Computed values

- WS2 in P63/mmc, sheet, 2 layers: HSE06@PBE ionization potential (IP) 5.48 eV [measured: WS2 (R3m): ionisation energy = 5.74 eV (film, 1 layer)]
- AlFe in Pm3̄m, (110)-oriented surface, 8.0 Å thick: DFT (PBEsol) DOS near EF (about ±0.2 eV) 0.970 states/eV per atom, spin polarization P close to the Fermi level -57.91 %, largest local magnetic moment (spin contribution) 1.964 μ_B
- CoNi₃Si₈ in Cmmm, neutral Ni vacancy (V_Ni) (site 2 of 2), 24-atom cell, chemical potentials of the pure elements: r2SCAN meta-GGA (remark: doubtful: it includes the strain energy of another functional's geometry) formation energy 2.88 eV
- α-Fe, (110)-oriented surface, 13.8 Å thick: DFT (PBE) work function Φ 4.59 eV [measured: work function = 5.12 eV ((110) face)]
- In2Al2GaAs5 in C2: MACE-MPA-0 (machine-learned potential) K0 63 GPa
- BiInSe₃, Ca dopant on an In site (Ca_In) in a sheet, biaxial ε∥ = -0.8%, doping level 1 in 7: DFT (PBE) largest local magnetic moment (spin contribution) 0.051 μ_B
- NaBiF₄ in R3̄m: DFT (PBE) K0 45 GPa
- CsCl-type VMn, neutral vanadium vacancy (Vac_V), 32-atom cell, Mn-rich growth conditions: DFT-LDA formation energy 3.37 eV
- SrCaSTe in R3m, (112̄0)-oriented surface, 4.4 Å thick: PW91 (remark: doubtful: it includes the strain energy of another functional's geometry) surface energy per unit area 0.56 J/m^2
- Cd₄Te₃Se in P4̄3m: DFT-LDA K0 49 GPa
- Mg₂SeTe in Pmn2₁, S dopant on a Te site (S_Te), 1 out of 8: DFT-LDA computed largest Eg near the Fermi energy 1.763 eV, computed ε(lowest unoccupied) − ε(highest occupied) 1.763 eV
- L10 AuAg, (110)-oriented surface, 8.2 Å thick: DFT (PBE) DOS near EF (about ±0.2 eV) 0.291 states/eV per atom